DFT results

According to HSE, BEuLiO3 (C2/m) has a computed band gap of 1.97 eV.

According to GW (G0W0@r2SCAN), zavaritskite (BiOF) (P4/nmm) has a computed band gap of 4.98 eV. As measured, BiOF (P4/nmm) has a band gap of 3.93 eV (powder, diffuse reflectance).

According to HSE, Br3InNa (R3) has a computed band gap of 2.49 eV.

According to HSE, CN2Yb (Pnma) has a computed band gap of 2.43 eV.

According to HSE, AgCu2LiO2 (Ibam) has a computed band gap of 2.14 eV.

At the r²SCAN level, Al3Ca2GaPt4 (P-4m2) shows a computed band gap of 0.00 eV.

According to HSE, GaMoO6Pa (P42nm) has a computed band gap of 1.69 eV.

At the r²SCAN level, Ag2In4Y5 (Pbam) shows a computed band gap of 0.00 eV.

According to r²SCAN, La3Ni2Sn4 (C2/m) has a computed band gap of 0.00 eV.

At the HSE level, RhIrZnGe (F-43m) shows a computed band gap of 0.00 eV.

According to HSE, LiMo4Nd2O16Tl (C2/c) (remark: 4f levels left out) has a computed band gap of 3.82 eV.

At the HSE level, InRh3Se2Sn (R-3m) shows a computed band gap of 0.00 eV.

At the HSE level, Cl8Ge2MgSn (P-1) shows a computed band gap of 3.63 eV.

According to HSE, Ac2Cs3NpTe6 (C2/m) has a computed band gap of 2.00 eV.

According to r²SCAN, Mg3Rh2Pt (P4/mmm) has a computed band gap of 0.00 eV.

At the HSE level, K2TlNpF8 (I-4m2) shows a computed band gap of 1.88 eV.

According to r²SCAN, Al4CaY (F-43m) has a computed band gap of 0.00 eV.

At the HSE level, Au2GeBi2 (P-1) shows a computed band gap of 0.00 eV.

At the HSE level, Fe2Mo4Si5 (Ibam) shows a computed band gap of 0.00 eV.

According to r²SCAN, Sc2Ni3Al5 (Cmc21) has a computed band gap of 0.00 eV.

At the HSE level, CaS2O3·6H2O (P-1) shows a computed band gap of 5.76 eV.

At the HSE level, CsRe(H3PO4)(HPO4)2 (P-1) shows a computed band gap of 3.34 eV.

According to r2SCAN+rVV10, Se6TaZr2 (C2/m) has a computed band gap of 0.00 eV.

According to r2SCAN+U, F6MgMoNa (P-31c) has a computed band gap of 4.99 eV.